At the hybrid DFT (HSE06) level, Fr2AsOF5 in I4mm, No. 107 shows a volume of 22.7 A^3/atom.

At the rigid-ion Morse (force field) level, ZnGeO3 ilmenite (ε_biax = -1.5% in the (11-20) plane) shows a volume of 9.5 A^3/atom.

According to DFT (r2SCAN), rock-salt TaC in Fm-3m (-3.6% biaxial strain in the (111) plane) has a volume of 10.6 A^3/atom. In the lab, unstrained TaC (Fm-3m) shows a volume of 11.04 Å³/atom (diffraction).

At the DFT-LDA level, L10 NiFe (under uniaxial strain of +2.25% in the [110] direction) shows a volume of 10.4 A^3/atom. In the lab, unstrained NiFe (P4/mmm) shows a volume of 11.49 Å³/atom (diffraction).

According to DFT (PBEsol), HgZn4S4Te in Imm2, No. 44 has a volume of 21.9 A^3/atom.

According to rVV10, PbZnTe2 in R3m (-1% biaxial strain in the (0001) plane) has a volume of 35.4 A^3/atom.

According to DFT-LDA, ZnInAsTe in R3m, No. 160 has a volume of 27.9 A^3/atom.

According to DFT (r2SCAN), Ga3Ge2 in R-3m has a volume of 19.3 A^3/atom.

According to PET-OMat-S (machine-learned potential), RbNa5As2 in Immm, No. 71 (ε_biax = -1% in the (010) plane) has a volume of 32.2 A^3/atom.

At the DFT (PBEsol) level, Al4Zr2C5 in R-3m, No. 166 (under uniaxial strain of +0.5% in the [1-100] direction) shows a volume of 11.9 A^3/atom. As measured, unstrained Al4Zr2C5 (R3m) has a volume of 11.86 Å³/atom (diffraction).

According to r²SCAN+D3(BJ), Ag15P4S16Cl3 in I-43d (-1.5% biaxial strain in the (110) plane) (remark: doubtful: the cells may differ in a second way, such as a distortion that only some of them made, so their differences needn't come from the stated change) has a volume of 21.1 A^3/atom. In the lab, unstrained Ag15P4S16Cl3 (I-43d) shows a volume of 21.49 Å³/atom (diffraction).

According to PET-OMAD-S (machine-learned potential), K2CdSiTe4 in Fmm2 (+0.75% biaxial strain in the (010) plane) has a volume of 31.9 A^3/atom.

At the PET-OMat-S (machine-learned potential) level, LiS in F-43m, No. 216 shows a volume of 21.2 A^3/atom.

According to mBEEF, BiP in C2/m (at 0.5 GPa) has a volume of 30.1 A^3/atom.

At the DFT (r2SCAN) level, CsNbS3 in Amm2, No. 38 (remark: doubtful: it relaxed to a cell whose proportions differ from the given one's by over 8%) shows a volume of 30.2 A^3/atom.

According to DFT (r2SCAN), UNiC2 in P4/nmm, No. 129 (remark: doubtful) has a volume of 11.2 A^3/atom.

At the revTPSS level, Li4OBr2 in I4/mmm, No. 139 (ε_biax = +1% in the (110) plane) shows a volume of 14.7 A^3/atom.

According to DFT (PBEsol), CoNi5Ge3 in Amm2, No. 38 has a volume of 11.5 A^3/atom.

According to hybrid DFT (HSE06), Sr5N2Se2 in C2/m (-3% biaxial strain in the (001) plane) has a volume of 25.5 A^3/atom.

At the DFT (r2SCAN) level, Na4CuI5 in R-3m, No. 166 shows a volume of 31.1 A^3/atom.

At the hybrid DFT (HSE06) level, LuIn3C3 in P6_3/mmc, No. 194 shows a volume of 15.9 A^3/atom.

At the DFT (r2SCAN) level, RhSn in P213 (at 1.5 GPa) shows a volume of 17.0 A^3/atom. Experiment gives RhSn (P213) at ambient pressure a volume of 16.92 Å³/atom (diffraction).

At the DFT (r2SCAN) level, TaSbO5 in Pmc21 shows a volume of 13.7 A^3/atom.

According to DFT (r2SCAN), SiC in P4_122, No. 91 has a volume of 11.1 A^3/atom. Experiment gives SiC (R3m) a volume of 10.33 Å³/atom (diffraction).

At the PET-MAD-S 1.6 (machine-learned potential) level, Zn2SSe in R3m, No. 160 shows a volume of 21.1 A^3/atom.

According to DFT (r2SCAN), CdCu2ZnO4 in Cmmm has a volume of 10.4 A^3/atom.

At the SevenNet-l3i5 (machine-learned potential) level, VCr7 in I4/mmm, No. 139 shows a volume of 11.8 A^3/atom.

At the DFT (r2SCAN) level, rocksalt SnS in Fm-3m, No. 225 shows a volume of 24.4 A^3/atom. In the lab, it shows a volume of 24.39 Å³/atom (diffraction).

According to DFT (PBEsol), MgIrSn2 in Cmcm, No. 63 (under uniaxial strain of -3% in the [001] direction) has a volume of 20.0 A^3/atom.

According to PET-MAD-S 1.6+D3(BJ) (machine-learned potential), In2H2FBr3 in P3m1 has a volume of 18.2 A^3/atom.

According to DFT (PBEsol), VMo2NbS8 in P2/m, No. 10 has a volume of 16.6 A^3/atom.

According to hybrid DFT (HSE06), Ni3Pt4Cu in P4/mmm, No. 123 (remark: doubtful) has a volume of 13.6 A^3/atom.